DFT results

Formula	Symmetry	Case	Method	Remark	Result	experiment
ZrMoMn<sub>2</sub>Ru<sub>4</sub>	R-3m, no. 166	-1.5% equibiaxial strain in (0001)	LDA	-	total magnetic moment per atom 0.97 μB per atom	-
CdZnS<sub>2</sub>	R3m, no. 160	-	GGA-PBE	doubtful: it includes the strain energy of another functional's geometry	E − E(P-6m2) -164.6 meV/atom	-
RhCu3Al8	C2	-	GGA-PBE	-	volume per atom 15.2 Å3/atom	-
Pb2ZrTiO6	Pmm2	started as Pm	GGA-PBE	-	low-frequency dielectric constant 143.2	PbZr0.5Ti0.5O3 (alloy): static permittivity = 625 (bulk ceramic)
TaSe2	-	sheet, -0.75% uniaxial strain along a shortest lattice vector	GGA-PBEsol	without LO-TO splitting	highest optical phonon frequency at Γ 261 cm-1	-
Al6PAs5	Pm	-4.5% biaxial strain in the (001) plane	HSE06@PBE	-	calculated bandgap energy 1.50 eV	-
W4MoN5	P-6m2	-1.6% biaxial strain in the (0001) plane	GGA-PBEsol	-	strain along the (0001) plane normal 1.193 %	-
SiO<sub>2</sub>	Ima2, no. 46	-1% equibiaxial strain in (001)	CHGNet 0.3.0 (machine-learned potential)	-	volume per atom 18.0 Å3/atom	unstrained SiO2 (P3221): volume = 13.03 Å³/atom (diffraction)
rutile-type WO<sub>2</sub>	-	-	r²SCAN	-	volume per atom 11.0 Å3/atom	WO2 (P21/c): volume = 11.09 Å³/atom (diffraction)
MoTl<sub>2</sub>B<sub>2</sub>	Imm2, no. 44	-	PET-MAD-S 1.6 (machine-learned potential)	-	lowest zone-center optical phonon frequency (negative if imaginary) 20.15 cm-1	-
Ti<sub>4</sub>HfCN<sub>4</sub>	R3m, no. 160	-	GFN1-xTB (tight binding)	-	volume per atom 9.5 Å3/atom	-
CeLaCo<sub>2</sub>Si<sub>2</sub>	P4mm, no. 99	+0.5% equibiaxial strain in (001)	GGA-PBEsol	-	maximum atom-resolved spin moment 0.451 μB; E<sub>strain</sub> 0.413 meV/atom; mean in-plane normal stress in the tension-positive convention 0.676 GPa	-
SnSb2Se2Te2	-	sheet	GGA-PBE	doubtful	IP 4.54 eV	-
In<sub>6</sub>P<sub>3</sub>As<sub>2</sub>Sb	P-4m2, no. 115	[100], [001] shear strain component = +1.5%	GGA-PBEsol	-	average nearest-neighbor distance ⟨d<sub>NN</sub>⟩ 2.595 Å; minimum first-shell distance around Sb 2.758 Å; distance from antimony to the furthest atom in its first coordination sphere 2.773 Å	-
Pt2GeSi	Pmc21	-2% biaxial strain in the (001) plane	MACE-MPA-0 (machine-learned potential)	-	E<sub>strain</sub> 9.038 meV/atom; mean in-plane normal stress in the tension-positive convention -4.550 GPa	-
PdPt<sub>3</sub>Ge<sub>2</sub>Si<sub>2</sub>	Pm, no. 6	+2.4% biaxial strain in (001), no Poisson relaxation	revPBE	-	calculated bandgap energy 0.00 eV	-
LaGaTe<sub>2</sub>H<sub>2</sub>	Pmm2, no. 25	-	PET-MAD-S 1.6 (machine-learned potential)	without LO-TO splitting	highest optical phonon frequency at Γ 1342 cm-1	-
γ-Cu3Sn	Fm-3m	at 3 GPa	WC	doubtful: it includes the strain energy of another functional's geometry	enthalpy difference with respect to the Pmmn structure 62.82 meV/atom	-
AlB<sub>2</sub>N<sub>3</sub>	Fmm2, no. 42	-	r2SCAN+rVV10	-	E<sub>form</sub> -1.19 eV atom⁻¹	-
SbVSe<sub>4</sub>	P-6m2, no. 187	-	PBE+D3(BJ)	-	total magnetic moment per atom 0.15 μB per atom	-
Li<sub>3</sub>Te<sub>4</sub>TaO<sub>12</sub>	P1, no. 1	-0.75% equibiaxial strain in (001)	GGA-PBE	-	electron band mass 1.45 m₀	-
V<sub>2</sub>SSe<sub>3</sub>	P3m1, no. 156	-	PBE+D3(BJ)	-	ρ<sub>calc</sub> 5.534 g cm⁻³; average nearest-neighbor distance ⟨d<sub>NN</sub>⟩ 2.435 Å; lattice parameter along the a axis 3.255 Å; unit cell dimension c 12.12 Å; mean distance d<sub>avg</sub> of the 6 nearest atoms from the V site 2.448 Å	-
SnGeSiO<sub>6</sub>	P2, no. 3	-	rigid-ion Morse (force field)	without LO-TO splitting	highest optical phonon frequency at Γ 1050 cm-1	-
ScInAl<sub>2</sub>N<sub>4</sub>	I-4, no. 82	-	optB88-vdW	-	electron band mass 0.31 m₀	-
Hf<sub>4</sub>Zr<sub>3</sub>N<sub>7</sub>	R-3m, no. 166	-	r²SCAN	-	mean density of states in a window of roughly ±0.4 eV centred on E<sub>F</sub> 0.299 states/eV per atom	-
TlCaCl<sub>3</sub>	Pm-3m, no. 221	fixed CsCaCl<sub>3</sub> cell	LDA	-	Hill-averaged shear modulus G<sub>H</sub> 12.37 GPa; Young's modulus E in the Hill approximation 32.48 GPa; C<sub>11</sub> 67.80 GPa; C<sub>12</sub> 9.47 GPa; C<sub>44</sub> 6.36 GPa	-
Sn<sub>2</sub>CGe	P3m1, no. 156	-	optB86b-vdW	-	calculated bandgap energy 0.00 eV	-
calcite-type FeCO<sub>3</sub>	-	+1.6% equibiaxial strain in (0001)	LDA	-	mean density of states in a window of roughly ±0.2 eV centred on E<sub>F</sub> 1.020 states/eV per atom; spin polarisation near the Fermi level -100 %; maximum atom-resolved spin moment 3.565 μB	unstrained FeCO3 (calcite type, R-3c): ordered moment = 5 μB (for Fe, neutron diffraction)
TiCrN<sub>2</sub>	P-3m1, no. 164	+1% biaxial strain in (0001), no Poisson relaxation	GGA-PBEsol	-	mean density of states in a window of roughly ±0.4 eV centred on E<sub>F</sub> 0.592 states/eV per atom; spin polarisation near the Fermi level 31.71 %; maximum atom-resolved spin moment 2.394 μB; E<sub>strain</sub> 3.409 meV/atom; mean in-plane normal stress in the tension-positive convention 6.361 GPa	-
Sc<sub>2</sub>InN<sub>3</sub>	C2/m, no. 12	-	LDA	-	m<sub>h</sub>* (harmonic average over directions) 0.427 m₀	-
CuIn	P4/mmm, no. 123	optimized from a Cmmm geometry	r²SCAN	-	mean density of states in a window of roughly ±0.2 eV centred on E<sub>F</sub> 0.345 states/eV per atom; E − E(P4/mmm) -0.12 meV/atom	-
Zr3CN2	Immm	-	GGA-PBEsol	-	distance from nitrogen to the furthest atom in its first coordination sphere 2.312 Å	-